First-principles data

At the r²SCAN+U level, ZnV2O6 in Pbcn shows a bulk modulus of 162 GPa. In the lab, ZnV2O6 (monoclinic ambient phase, C2/m) shows a bulk modulus of 129 GPa (300 K, high-pressure synchrotron powder XRD).
According to r²SCAN, RbK2(CO3)F in C2 has a bulk modulus of 32 GPa.
At the r²SCAN level, Th2SnN2 in I4/mmm shows a bulk modulus of 62 GPa.
According to r²SCAN, L12 Mn3Sb in Pm-3m has a bulk modulus of 70 GPa.
At the r²SCAN level, C3N4 in P63/m shows a bulk modulus of 429 GPa. When it is measured, the bulk modulus is 417 GPa (single crystal, single-crystal XRD on decompression).
According to PBEsol, wurtzite HgS in P63mc has a bulk modulus of 60 GPa. As measured, HgS (phase not stated) has a bulk modulus of 68.6 GPa.
At the r²SCAN level, Cr3NbS8 in R-3m shows a bulk modulus of 51 GPa.
At the r²SCAN+U level, Sr2CeO4 in Pbam shows a bulk modulus of 103 GPa.
According to r²SCAN, CrIrO4 in Cmmm has a bulk modulus of 257 GPa.
According to r²SCAN, Ni2In-type MnNiGe has a bulk modulus of 138 GPa.
According to r²SCAN, Ag2HgSiTe4 in I-42m has a bulk modulus of 44 GPa.
At the r²SCAN level, Gd3Ag4Cd2 in Amm2 shows a bulk modulus of 73 GPa.
At the r²SCAN level, Sc4FeAl3 in P4/mmm shows a bulk modulus of 81 GPa.
At the r²SCAN level, LaPS3 in Pna21 shows a bulk modulus of 51 GPa.
At the r²SCAN level, FeNi5 in C2/m shows a bulk modulus of 212 GPa.
At the r²SCAN level, Zn3MnS4 in I-42m shows a bulk modulus of 74 GPa.
At the r²SCAN level, alpha′-Ga2S3 in Cc shows a bulk modulus of 38 GPa. Experimentally, it has a bulk modulus of 49 GPa (powder, high-pressure X-ray diffraction data of Lai et al.).
According to r²SCAN, Fe3Pt4Al in P4/mmm has a bulk modulus of 214 GPa.
According to r²SCAN+rVV10, Ge2TeSe in R-3m has a bulk modulus of 59 GPa. In the lab, Ge2TeSe (alloy, R3m) shows a bulk modulus of 43 GPa (synchrotron powder XRD in a diamond anvil cell).
At the r²SCAN level, BaFe2H6 in P6/mmm shows a bulk modulus of 62 GPa.
According to r²SCAN, TaOs3 in P63/mmc has a bulk modulus of 357 GPa.
According to r²SCAN, Ba(BrO3)2·H2O in C2/c has a bulk modulus of 35 GPa.
At the r²SCAN level, Ta2O3(TeO3)2 in P21/c shows a bulk modulus of 53 GPa.
According to LDA, chalcopyrite MgGeP2 has a bulk modulus of 72 GPa.